First-principles data

We ran r2SCAN on Gd2BiO2 [I4/mmm] and found that its lowest zone-centre optic mode frequency (negative when imaginary) is 54.99 cm^-1.
We ran r²SCAN+D3(BJ)-ATM on InGaSTe2 [Cc] and found that its lowest zone-centre optic mode frequency (negative when imaginary) is 39.57 cm^-1, its average electronic part of the relative permittivity is 7.435 and its direction-averaged n(0) is 2.727.
When InNi2Nb [Fm-3m, #225] is calculated with PBEsol (remark: without LO-TO splitting), the highest phonon wavenumber at q = 0 (without LO–TO splitting) is 196 cm^-1.
We ran HSE06 on AlGaB2P4 [Amm2, #38] (-3% biaxial strain in the (001) plane, other dimensions held) and found that its mean NN distance is 2.067 angstrom, its shortest center-to-vertex distance in the P coordination polyhedron is 1.999 angstrom and its distance from P to its farthest first-shell neighbor is 2.275 angstrom.
Measurements on SnBaO3 (cubic perovskite, Pm-3m) find an electronic permittivity of 4.3 (single crystal, 300 K, spectroscopic ellipsometry). We ran PBEsol on SnBaO3 [R-3c, #167] (remark: doubtful: the cell may not be fully relaxed) and found that its average electronic part of the relative permittivity is 4.962.
We ran DD-RSH-CAM on CdAgLaSb2 [P3m1, #156] (at 3 GPa) and found that its theoretical E_g^dir is 0.922 eV.
When AlScYAg [F-43m, #216] is calculated with PBEsol, the C44 is 46.61 GPa, the intraband plasma frequency ω_p (isotropic average) is 3.109 eV, the ρ_0λ averaged over transport directions is 16.73 10⁻¹⁶ Ω m², the Poisson's ratio ν_H in the Hill approximation is 0.328, the longitudinal sound velocity v_l (polycrystalline) is 4.771 km/s and the isotropic aggregate V_S is 2.414 km/s.
We ran HSE06 on Zn2PtSrSi [I4mm, #107] (remark: doubtful: it includes the strain energy of another functional's geometry) and found that its enthalpy of formation is -0.59 eV per atom.
When Ba2K2AsP [P-4m2, #115] is calculated with PBEsol, the electron band mass is 0.25 m₀.
We ran MACE-MPA-0 (machine-learned potential) on InTlSeCl6 [I-4, #82] (-1.6% uniaxial strain along [001]) and found that its strain energy is 0.245 meV per atom and its uniaxial normal stress (compression negative) is -0.166 GPa.
We ran rVV10 on CdIn2F4 [I4/mmm, #139] and found that its orientationally averaged effective hole mass (harmonic average) is 0.758 m₀, its G_VRH is 18.54 GPa, its VRH Young's modulus is 47.22 GPa, its C11 is 68.71 GPa and its C12 is 44.13 GPa.
We ran HSE12s on Zn2BeSTe2 [P6_3mc, #186] and found that its theoretical VBM–CBM gap is 1.54 eV.